LiMgFeO3 in Imm2, orthorhombic / LDA+U / maximum spin magnetic moment on a single atom 4.112 Bohr magnetons
vanadium monotelluride (VTe) in Cmcm, orthorhombic, uniaxial [100] strain of +2.4%, laterally clamped / DFT (r2SCAN) / maximum spin magnetic moment on a single atom 2.301 Bohr magnetons
LaMnGe in Pmmn, orthorhombic, udud magnetic order / AM05 / maximum spin magnetic moment on a single atom 2.865 Bohr magnetons / energy relative to the solution from a ferromagnetic initial guess -103.8 meV per Mn atom [lab value: LaMnGe (P4/nmm): ordered moment = 3.58 μB (for Mn, 2 K, neutron powder diffraction)]
Ca2CrTaO6 in C2/m, monoclinic / OFR2 / maximum spin magnetic moment on a single atom 2.718 Bohr magnetons
SrMnSn2O7 in Ama2, orthorhombic / PBE+U / maximum spin magnetic moment on a single atom 3.230 Bohr magnetons
Sr2Cr2O5 in Pmmm / hybrid DFT (HSE06) / maximum spin magnetic moment on a single atom 2.837 Bohr magnetons
HfZrVSe6 in P3m1, trigonal / hybrid DFT (HSE06) / maximum spin magnetic moment on a single atom 2.029 Bohr magnetons
Eu2H3Br in P-3m1, trigonal / revPBE0 / maximum spin magnetic moment on a single atom 6.706 Bohr magnetons
Cs2MnF5 in P4/mmm, tetragonal / PBEsol+SOC (remark: not the ground state) / maximum spin magnetic moment on a single atom 3.639 Bohr magnetons / largest magnitude of the atomic orbital moment μL 0.032 Bohr magnetons
TlNiInF6 in P312 / SCAN+rVV10 / maximum spin magnetic moment on a single atom 1.760 Bohr magnetons
CrGe2F6 in P-1, triclinic / revPBE0 / maximum spin magnetic moment on a single atom 3.755 Bohr magnetons
manganese chloride (MnCl2) in Cmc2_1, orthorhombic / DFT (LDA) / maximum spin magnetic moment on a single atom 4.763 Bohr magnetons
Ca2NiN2 in I4/mmm, +3.6% shear strain between [001] and [110] / mBEEF / maximum spin magnetic moment on a single atom 1.104 Bohr magnetons
Sr2FeNbO6 in C2/m, +1.2% uniaxial strain along [010] / MS-PBEl (remark: not the ground state) / maximum spin magnetic moment on a single atom 0.990 Bohr magnetons
VPt2SSe5 in P3m1, trigonal, (0001)-layered antiferromagnetic order / hybrid DFT (HSE06) (remark: doubtful: the run may have ended in a false, metastable or unconverged electronic or spin state) / maximum spin magnetic moment on a single atom 1.717 Bohr magnetons
C10H14N4NiO10 in P-1, triclinic / hybrid DFT (HSE06) / maximum spin magnetic moment on a single atom 1.757 Bohr magnetons